DFT results

* tetragonal tungsten iron beryllium silicide WFe4Be2Si (I4/mcm, tetragonal): DFT (r2SCAN) volume 11.4 Å³/atom
* orthorhombic cobalt manganese iron nitride CoMn4FeN4 (Cmmm, orthorhombic): DFT (r2SCAN) volume 10.2 Å³/atom
* hexagonal barium iridium boride BaIr5B3 (P-6m2, hexagonal): DFT (r2SCAN) volume 15.0 Å³/atom
* tetragonal thorium gold bismuth arsenide Th4AuBi2As (P4/mmm, tetragonal): r2SCAN+rVV10 volume 27.5 Å³/atom
* NiTiMoO6 (P2/c): r2SCAN+U volume 10.5 Å³/atom
* FeZrO4 (P21/c): r2SCAN+U volume 11.0 Å³/atom
* orthorhombic gadolinium scandium oxide GdSc3O6 (P212121, orthorhombic): DFT (r2SCAN) volume 12.3 Å³/atom
* triclinic VMoCoAgZnSi (P1, triclinic): DFT (r2SCAN) volume 13.4 Å³/atom
* TlCu3O4 (Fm-3m): r2SCAN+U volume 12.6 Å³/atom
* rhombohedral tungsten telluride W3Te4 (R-3, rhombohedral), nonmagnetic calculation: r2SCAN+rVV10 volume 25.7 Å³/atom
* pyrite-type magnesium ditelluride: DFT (r2SCAN) volume 29.6 Å³/atom [expt.: volume = 28.89 Å³/atom (diffraction)]
* YSe2F (P21): r2SCAN+rVV10 volume 22.9 Å³/atom
* monoclinic molybdenum manganese antimonide MoMnSb2 (P21/m, monoclinic): DFT (r2SCAN) volume 20.3 Å³/atom
* monoclinic manganese tin oxide Mn2Sn2O5 (Pc, monoclinic): r2SCAN+U+rVV10 volume 13.4 Å³/atom
* rhombohedral vanadium aluminum carbide V5Al2C3 (R-3m, rhombohedral): DFT (r2SCAN) volume 11.3 Å³/atom
* triclinic strontium aluminum sulfide Sr2AlS3 (P-1, triclinic): DFT (r2SCAN) volume 27.6 Å³/atom
* orthorhombic yttrium cobalt titanium nitride Y2CoTi2N5 (Cmcm, orthorhombic): DFT (r2SCAN) volume 11.6 Å³/atom
* monoclinic copper hafnium tantalum telluride CuHfTaTe5 (P21/m, monoclinic): r2SCAN+rVV10 volume 28.0 Å³/atom
* monoclinic Si2S5 (P2/c, monoclinic): r2SCAN+rVV10 volume 24.5 Å³/atom
* monoclinic Ru-Cu compound RuCu (P2/m, monoclinic): DFT (r2SCAN) volume 12.6 Å³/atom
* zinc-blende mercuric oxide: r2SCAN+rVV10 volume 17.5 Å³/atom [expt.: HgO (Imm2): volume = 16.13 Å³/atom (diffraction)]
* trigonal Sc-Mg-Ni compound ScMgNi5 (P-3m1, trigonal): DFT (r2SCAN) volume 12.8 Å³/atom
* monoclinic gadolinium ruthenium oxide Gd3RuO6 (P21/c, monoclinic): DFT (r2SCAN) volume 13.2 Å³/atom
* orthorhombic copper palladium oxide CuPdO2 (Pmmm, orthorhombic): DFT (r2SCAN) volume 11.7 Å³/atom
* monoclinic silver cobalt fluoride AgCoF5 (C2/c, monoclinic): r2SCAN+U volume 13.6 Å³/atom [expt.: volume = 13.41 Å³/atom (293 K, diffraction)]
* monoclinic calcium ruthenium vanadium oxide Ca4Ru3VO14 (C2, monoclinic): r2SCAN+U volume 11.9 Å³/atom
* triclinic niobium ruthenium tungsten telluride NbRuWTe6 (P-1, triclinic): r2SCAN+rVV10 volume 26.2 Å³/atom
* rhombohedral V-Fe-Zn compound V3Fe5Zn2 (R3m, rhombohedral): DFT (r2SCAN) volume 12.7 Å³/atom
* Sc2WCoOs4B2 (P2/m): DFT (r2SCAN) volume 13.3 Å³/atom
* cubic lithium nickel chromium sulfide LiNiCr4S8 (F-43m, cubic): DFT (r2SCAN) volume 17.3 Å³/atom
* hexagonal delafossite copper scandium oxide, nonmagnetic calculation: DFT (r2SCAN) volume 12.7 Å³/atom [expt.: CuScO2 (P63/mmc): volume = 12.79 Å³/atom (300 K, diffraction)]
* trigonal aluminum molybdenum nitride AlMo4N8 (P-3, trigonal), nonmagnetic calculation: DFT (r2SCAN) volume 14.1 Å³/atom